anatase TiO2 with 2 Y for Ti and 2 F for O in 8 formula units (lowest arrangement found, stress-free, space group P-1, the ideal anatase cell's axes a ≤ b) was studied in r²SCAN+rVV10 (remark: not checked against measurements; the anatase cell is partly reconstructed), where its unit-cell edge length a equals 3.661 angstrom, its cell parameter along the b axis equals 3.741 angstrom, its c-axis lattice constant equals 10.804 angstrom, its volume per f.u. equals 36.53 Å³ and its maximum angular distortion of the unit cell from 90° equals 9.0 °.

Within r²SCAN+rVV10, Hf0.5Zr0.5O2:Eu (Pca2₁, 18.8% cation-site substitution, 4.69% of O sites vacant for charge balance) (unstressed, disorder represented by a single Hf13Zr13Eu6O61 quasirandom cell) (remark: not checked against measurements; the polar phase is strongly distorted; a more distorted form of the stress-free polar phase is lower) is found to have a unit-cell edge length a of 5.260 angstrom, a unit-cell edge b of 5.147 angstrom and a c-axis lattice parameter of 5.157 angstrom.

wurtzite-type AlN ((0001) film, biaxial in-plane strain of -1%) was studied in PBEsol (remark: not checked against measurements), where its unit-cell edge length a equals 3.082 angstrom and its c-axis lattice parameter equals 5.012 angstrom.

Within r2SCAN, HfO2:Sc (Pca2₁, 6.25% cation-site substitution, 1.56% of O sites vacant for charge balance) ((001) film, +1% biaxial strain, one Hf30Sc2O63 SQS) (remark: not checked against measurements) is found to have a unit-cell edge length a of 5.292 angstrom, a unit-cell edge b of 5.080 angstrom and a c-axis lattice parameter of 5.042 angstrom.

Within PBEsol, zinc blende AlN doped with 16.7% La on the cation sites (unstressed, disorder represented by a single Al40La8N48 quasirandom cell) (remark: not checked against measurements) is found to have a unit-cell edge length a of 4.560 angstrom.

Within r2SCAN, Lu3Ge4 (space group No. 63) (lattice parameters a < b < c) is found to have a lattice parameter along the a axis of 3.962 angstrom, a unit-cell edge length b of 10.417 angstrom and a c-axis lattice parameter of 14.003 angstrom.

Within PBEsol, the perovskite compound BaZrO3 ((001) epilayer with -1% biaxial strain, sp. gr. I4/mcm, pseudocubic a ≤ b) (remark: not checked against measurements) is found to have a unit-cell edge length a of 4.136 angstrom, a cell parameter along the b axis of 4.136 angstrom, a c-axis lattice constant of 4.213 angstrom, a volume per f.u. of 72.07 Å³ and an average cation–anion–cation bond angle between linked octahedra of 171.1 °.

Within LDA, zinc blende GaN doped with Hf on 6.25% of cation sites, charge-compensated by cation vacancies on 2.08% of cation sites (unstressed, disorder represented by a single Ga44Hf3N48 quasirandom cell) (remark: not checked against measurements) is found to have a unit-cell edge length a of 4.485 angstrom.

LaRh3 (space group No. 194) was studied in r2SCAN, where its lattice parameter along the a axis equals 5.318 angstrom and its c-axis lattice parameter equals 17.704 angstrom. Measurements on LaRh3 (P63/mmc) find a = 5.305, c = 17.59 Å (CeNi3 type, low-temperature form, X-ray diffraction).

Within r2SCAN, Re3B (space group No. 63) (remark: the lattice has imaginary phonons at 295 K in one or more functionals) is found to have a lattice parameter along the a axis of 2.8972 angstrom, a unit-cell edge length b of 9.3407 angstrom and a c-axis lattice parameter of 7.280 angstrom. In the lab, it shows a = 2.89, b = 9.313, c = 7.258 Å (diffraction, on the paper's own axes).

Within PBEsol, Ga/P co-substituted anatase TiO2 with 1 Ga and 1 P on the Ti sublattice per 8 f.u. (lowest-energy configuration found, zero stress, space group P1, axes of the ideal anatase cell with a ≤ b) (remark: not checked against measurements) is found to have a unit-cell edge length a of 3.676 angstrom, a cell parameter along the b axis of 3.803 angstrom, a c-axis lattice constant of 10.037 angstrom, a volume per f.u. of 35.08 Å³ and a maximum angular distortion of the unit cell from 90° of 0.6 °.

Within r²SCAN+rVV10, (Mg, V)-codoped w-AlN with Mg on 8.33% and V on 4.17% of cation sites (unstressed, disorder represented by a single Al42Mg4V2N48 quasirandom cell) (remark: not checked against measurements) is found to have a unit-cell edge length a of 3.129 angstrom and a c-axis lattice parameter of 4.989 angstrom.

Within LDA, polar orthorhombic (Pca21) ZrO2 with Sc on 6.25% of the cation sites and compensating vacancies on 1.56% of the O sites ((111) film at -3% biaxial strain, one quasi-random Zr30Sc2O63 cell) (remark: not checked against measurements) is found to have a unit-cell edge length a of 5.133 angstrom, a unit-cell edge b of 4.962 angstrom and a c-axis lattice parameter of 5.005 angstrom.

Within RPBE, Ta3AlC2 (space group No. 194) is found to have a lattice parameter along the a axis of 3.1156 angstrom and a c-axis lattice parameter of 19.3499 angstrom. In the lab, it shows a = 3.09, c = 19.15 Å (MAX phase).

Within r2SCAN, ScPtZn (space group No. 63) (a < c < b) is found to have a lattice parameter along the a axis of 4.231 angstrom, a unit-cell edge length b of 9.259 angstrom and a c-axis lattice parameter of 5.237 angstrom. In experiments on ScPtZn (Cmcm), a = 4.253, b = 9.184, c = 5.233 Å (single crystal, single-crystal X-ray diffraction, on the paper's own axes).

Within RPBE, RuAl2 (space group I4/mmm) is found to have a lattice parameter along the a axis of 3.168 angstrom and a c-axis lattice parameter of 8.524 angstrom.

Within LDA, Ruddlesden-Popper Sr4Ti3O10 with 1 Ti replaced by Zr per 2 formula units (stress-free C2/m crystal, undistorted RP cell directions, a no longer than b) (remark: not checked against measurements) is found to have a unit-cell edge length a of 3.870 angstrom, a cell parameter along the b axis of 3.870 angstrom, a c-axis lattice constant of 28.090 angstrom, a volume per f.u. of 210.31 Å³ and an average cation–anion–cation bond angle between linked octahedra of 172.1 °.

h-BN-like Al0.67Sc0.33N with 16.7% La substitution on the cation sublattice, layers constrained to be planar (epitaxial constraint: wurtzite-phase (0001), biaxial strain +3%, single quasirandom configuration, Al24Sc16La8N48) was studied in PBEsol (remark: not checked against measurements), where its unit-cell edge length a equals 3.522 angstrom and its c-axis lattice parameter equals 4.618 angstrom.

Within PBEsol, Sc-doped wurtzite GaN with Sc on 33.3% of cation sites ((0001) film, -2% biaxial strain, one Ga32Sc16N48 SQS) (remark: not checked against measurements) is found to have a unit-cell edge length a of 3.233 angstrom and a c-axis lattice parameter of 5.299 angstrom.

Within r2SCAN, h-BN-like AlN with 16.7% Lu substitution on the cation sublattice, layers constrained to be planar (epitaxial constraint: wurtzite-phase (0001), biaxial strain -3%, single quasirandom configuration, Al40Lu8N48) (remark: not checked against measurements) is found to have a unit-cell edge length a of 3.115 angstrom and a c-axis lattice parameter of 5.052 angstrom.

delta-ZrH2 was studied in r2SCAN (remark: the lattice has imaginary phonons at 295 K in one or more functionals), where its lattice parameter along the a axis equals 4.800 angstrom.

Within r2SCAN, KC8 (space group Fddd) (axes a < b < c) is found to have a lattice parameter along the a axis of 4.953 angstrom, a unit-cell edge length b of 8.579 angstrom and a c-axis lattice parameter of 21.206 angstrom. In experiments on KC8 (Fddd), a = 4.92, b = 8.52, c = 21.4 Å (X-ray diffraction, on the paper's own axes).

zinc blende GaN doped with 25% Dy on the cation sites (unstressed, disorder represented by a single Ga36Dy12N48 quasirandom cell) was studied in r2SCAN (remark: not checked against measurements), where its unit-cell edge length a equals 4.688 angstrom.

a (001) superlattice of perovskite SrTiO3 and BaTiO3 (3 and 1 cation planes in turn, stress-free, space group Pc, pseudocubic axes a ≤ b) was studied in LDA (remark: not checked against measurements; its symmetry isn't settled), where its unit-cell edge length a equals 3.877 angstrom, its cell parameter along the b axis equals 3.877 angstrom, its c-axis lattice constant equals 3.882 angstrom, its volume per f.u. equals 58.34 Å³ and its average cation–anion–cation bond angle between linked octahedra equals 174.7 °.

V2AlC (space group No. 194) was studied in r2SCAN, where its lattice parameter along the a axis equals 2.886 angstrom and its c-axis lattice parameter equals 13.117 angstrom. Experimentally, V2AlC (P63/mmc) has a = 2.91, c = 13.14 Å (powder, XRD).

(Zn, Ti)-codoped w-AlN with Zn on 8.33% and Ti on 8.33% of cation sites ((0001) film, +1% biaxial strain, one Al40Zn4Ti4N48 SQS) was studied in r2SCAN (remark: not checked against measurements), where its unit-cell edge length a equals 3.173 angstrom and its c-axis lattice parameter equals 4.961 angstrom.

Within LDA, (Mg, Ta) co-doped layered hexagonal AlN with 25% Mg and 12.5% Ta on the cation sites, layers held flat (unstressed, disorder represented by a single Al30Mg12Ta6N48 quasirandom cell) (remark: not checked against measurements) is found to have a unit-cell edge length a of 3.386 angstrom and a c-axis lattice parameter of 4.186 angstrom.

Within LDA, (Mg, Ta) co-doped layered hexagonal AlN with 25% Mg and 12.5% Ta on the cation sites, layers held flat (epitaxial constraint: wurtzite-phase (0001), biaxial strain 0%, single quasirandom configuration, Al30Mg12Ta6N48) (remark: not checked against measurements) is found to have a unit-cell edge length a of 3.201 angstrom and a c-axis lattice parameter of 4.409 angstrom.

Within r²SCAN+rVV10, Ca-Si codoped zincblende GaN with 25% and 25% of the cations replaced, respectively (unstressed, disorder represented by a single Ga24Ca12Si12N48 quasirandom cell) (remark: not checked against measurements) is found to have a unit-cell edge length a of 4.585 angstrom.

Within PBEsol, HfO2:In (Pca2₁, 6.25% cation-site substitution, 1.56% of O sites vacant for charge balance) ((111) film, -2% biaxial strain, one Hf30In2O63 SQS) (remark: not checked against measurements) is found to have a unit-cell edge length a of 5.192 angstrom, a unit-cell edge b of 4.993 angstrom and a c-axis lattice parameter of 5.031 angstrom.

ordered Mg0.5Cd0.5 (space group No. 51) (cell setting with b < a < c) was studied in r2SCAN, where its lattice parameter along the a axis equals 4.954 angstrom, its unit-cell edge length b equals 3.213 angstrom and its c-axis lattice parameter equals 5.247 angstrom. In the lab, Mg0.5Cd0.5 (Pmma) shows a = 5 Å (oP4, on the paper's own axes).

layered hexagonal (held flat) ZnO with Be on 50% of the cation sites (stress-free, one quasi-random Zn24Be24O48 cell) was studied in LDA (remark: not checked against measurements), where its unit-cell edge length a equals 3.002 angstrom and its c-axis lattice parameter equals 4.690 angstrom.